## cubic Au1 Mn1 (Pm-3m)
PBEsol results
remark: not the ground state
bulk modulus B_0: 138 GPa

## MgSc2PbO6 (Imm2)
SevenNet-l3i5+D3(BJ) (machine-learned potential) results
bulk modulus B_0: 138 GPa

## ordered GaSe0.25S0.75, two-dimensional structure, uniaxial strain of +1.6% in the sheet plane, transverse to the shortest primitive vector, no Poisson relaxation
PBEsol results
remark: doubtful
directional harmonic mean hole mass ⟨1/m_h*⟩⁻¹: 2.527 m_0

## tetragonal SrZrO3 (strontium zirconium trioxide) (P4mm)
r2SCAN+rVV10 results
V/N: 14.2 Å^3/atom
observed: SrZrO3 (Pnma): volume = 13.79 Å³/atom (diffraction)

## monoclinic As2S3 (arsenious sulfide) (C2/m), in the As2Se3 lattice
RPBE+D3 results
computed minimum vertical band gap: 0.859 eV
observed: unstrained As2S3 (phase not stated): smallest direct gap = 2.9 eV (single crystal, 10 K, strong direct-transition edge, optical absorption)

## Ga7N6As (R3m)
GFN1-xTB (tight binding) results
V/N: 14.4 Å^3/atom

## GeSe (germanium(II) selenide), two-dimensional structure, +0.5% in-plane biaxial strain
PBE+D3 results
remark: doubtful
ionization energy: 5.24 eV

## hexagonal ordered VS1.5Se0.5 (P-6m2), P-6m2 ordering, 15% unlike pairs
PBE+D3(BJ) results
V/N: 17.0 Å^3/atom

## Sr4ZrTi3O12 (Pmmm), +1% biaxial strain in the (010) plane
PET-MAD-S 1.6 (machine-learned potential) results
total energy per atom referenced to zero strain: 2.761 meV per atom
mean in-plane stress σ_∥ (positive = tensile): 3.408 GPa

## cubic perovskite SrNbO3
PET-OMAD-S (machine-learned potential) results
V/N: 13.0 Å^3/atom
observed: SrNbO3 (Pnma): volume = 13.07 Å³/atom (diffraction)

## L10 NiFe (P4/mmm), at 20 GPa
PBE results
computed E_g: 0.00 eV

## orthorhombic Ge1 Si1 Sn1 (Pmm2), -0.75% [001] uniaxial strain
r2SCAN results
maximum first-shell Si–neighbour separation r_max: 2.584 Å
avg. transverse strain ε_T: 0.221 %

## orthorhombic Ge1 O8 Si2 Sn1 (Cmm2)
PBEsol results
static relative permittivity: 14.3

## hexagonal Pt2Si (diplatinum silicide) (P6_3/mmc)
PBEsol results
remark: doubtful: it includes the strain energy of another functional's geometry
formation energy from the elements: -0.46 eV atom⁻¹
observed: Pt2Si (I4/mmm): formation enthalpy = -190 kJ/mol, or -0.64 eV/atom (298.15 K, calorimetry)

## tetragonal C2 Cr1 Ir5 Mg2 (P4/mbm)
PBE results
highest spin moment of any atom: 2.490 μB

## trigonal ordered AlP0.5As0.5 (P3m1), (0001) in-plane biaxial strain of +3%
MACE-MPA-0 (machine-learned potential) results
V/N: 23.0 Å^3/atom